First-principles data

Within r2SCAN+D3(BJ), a 2D sheet of α-HgI<sub>2</sub> (P4<sub>2</sub>/nmc, No. 137) (3-layer) is found to have a mean nearest-neighbor separation of 2.828 Å, a separation of the outermost nuclei along the surface normal of 16.25 Å and a mean layer spacing of 6.346 Å.

FeB-type TiSi (Pnma) was studied in WC, where its near-Fermi-level density of states (DOS, window half-width ≈ 0.2 eV) equals 0.315 states/eV per atom.

The neutral O vacancy (V<sub>O</sub>) (4-fold site) in ordered K<sub>0.5</sub>Li<sub>0.5</sub>TaO<sub>3</sub> (R3, No. 146) (30 atoms/cell) was studied in GGA-PBEsol (remark: doubtful: the moment doesn't fit the electron count, so bands are partly filled on this k-mesh), where its net spin magnetic moment per cell equals 0.959 Bohr magnetons and its max. atomic spin moment m<sub>s</sub> equals 0.053 Bohr magnetons.

Within PBE+D3, a sheet of In2SeS (P3m1) (3 layers) (remark: doubtful) is found to have an IP of 5.88 eV.

Se substituting for Cl in Na2HCl (R-3m) (under -0.8% of biaxial strain in the (0001) plane ({111} on the underlying cubic axes), 1 in 7) was studied in GGA-PBE (remark: doubtful: it includes the strain energy of another functional's geometry), where its ΔE<sub>sub</sub> equals 3.44 eV.

PtSe<sub>4</sub>Ta (C2/c, No. 15) was studied in PBE+D3(BJ), where its mean atomic volume equals 21.4 Å³/atom.

Ca3NSb (Pm-3m) was studied in PET-OMAD-S+D3(BJ) (machine-learned potential), where its mean atomic volume equals 21.2 Å³/atom. When it is measured, the volume is 22.87 Å³/atom (diffraction).

Within GGA-PBEsol, the (11-20) AlB2-type B<sub>2</sub>Lu surface (11.3 Å slab) (remark: doubtful) is found to have a near-Fermi-level density of states (DOS, window half-width ≈ 0.2 eV) of 0.343 states/eV per atom.

Within LDA, a 2D sheet of HfTaTe<sub>4</sub> (P2/m, No. 10) (2-layer) is found to have a work function φ of 4.66 eV.

Within r²SCAN, the neutral O vacancy (V<sub>O</sub>) (site 2 of 6) in ordered Al<sub>1.5</sub>Ga<sub>0.5</sub>O<sub>3</sub> (Cm, No. 8) (relative to the pure elements, supercell of 40 atoms) is found to have a defect formation energy of 6.80 eV.

ordered Ga<sub>0.5</sub>In<sub>0.5</sub>ScO<sub>3</sub> (R3, No. 146) was studied in optB88-vdW, where its directionally averaged hole effective mass (harmonic mean) equals 3.149 m_0 and its energy of mixing ΔE<sub>mix</sub> (reference states: GaIn<sub>3</sub>O<sub>6</sub> and GaSc<sub>3</sub>O<sub>6</sub>, both in space group R3) equals 12.69 meV/atom.

Hf<sub>4</sub>S<sub>12</sub>SnTi (P-1, No. 2) was studied in r2SCAN+rVV10 (remark: doubtful: it includes the strain energy of another functional's geometry), where its formation energy equals -1.58 eV/atom.

ordered Mg<sub>0.5</sub>Zn<sub>0.5</sub>O (R3m, No. 160) was studied in r²SCAN, where its lattice parameter a equals 3.228 Å and its unit-cell parameter c equals 15.71 Å.

A sheet of InSbTeSe2 was studied in HSE (remark: doubtful), where its IP equals 5.33 eV.

Within PBE0@PBE, the (110) surface of zinc-blende GaN (F-43m) (4.8 Å film) is found to have an IP of 6.83 eV. Experiment gives GaN (P63mc) an ionisation energy of 7.5 eV (p-type; sum of electron affinity and band gap).

Within PET-OMat-S (machine-learned potential), Hg2InGa3Se8 (C2) is found to have a mean atomic volume of 28.2 Å³/atom.

Within rev-vdW-DF2, a neutral H interstitial (H<sub>i</sub>) in ordered Na<sub>0.5</sub>Li<sub>0.5</sub>C (C2, No. 5) (relative to the pure elements, supercell of 24 atoms) (remark: doubtful: it includes the strain energy of another functional's geometry) is found to have a defect formation energy of 2.09 eV.

ordered Al<sub>0.75</sub>Ga<sub>0.25</sub>P<sub>0.75</sub>As<sub>0.25</sub> (P1, No. 1) was studied in GFN1-xTB (tight binding), where its mean atomic volume equals 21.7 Å³/atom.

A (001)-cut slab of Pd (film thickness ~14 Å) was studied in revPBE, where its near-Fermi-level density of states (DOS, window half-width ≈ 0.2 eV) equals 2.253 states/eV per atom.

α-MoSi2 (I4/mmm) was studied in GGA-PBEsol, where its lattice parameter a equals 3.192 Å, its unit-cell parameter c equals 7.824 Å, its mass per unit volume equals 6.338 g/cm3, its mean nearest-neighbor separation equals 2.587 Å and its shortest interatomic distance equals 2.581 Å. Experiment gives it a = 3.2, c = 7.85 Å (tetragonal) and a density of 6.24 g/cm³ (tetragonal, theoretical density).

Within GGA-PBEsol, the (0001) hexagonal O<sub>3</sub>Y<sub>2</sub> surface (P-3m1, No. 164) (5.8 Å slab) is found to have a computed energy band gap of 3.90 eV. In experiments on bulk O3Y2 (Ia-3), the band gap is 5.5 eV.

the (110) zincblende CTa surface (6.8 Å slab) was studied in revPBE (remark: doubtful: it includes the strain energy of another functional's geometry), where its specific surface energy equals 2.02 J m⁻². Experiment gives CTa (phase not stated) a mean surface energy of 1.29 J/m² (1373 K).

the (010) ordered Hf<sub>0.5</sub>Zr<sub>0.5</sub>O<sub>2</sub> surface (Pmmn, No. 59) (3.6 Å slab) was studied in GGA-PBEsol, where its IP equals 6.17 eV.

the (11-20) As<sub>3</sub>GaIn<sub>2</sub> surface (P3m1, No. 156) (10.7 Å slab) was studied in GGA-PBE, where its mean nearest-neighbor separation equals 2.570 Å, its z<sub>max</sub> − z<sub>min</sub> of the slab's atomic positions equals 9.271 Å and its shortest interatomic distance equals 2.465 Å.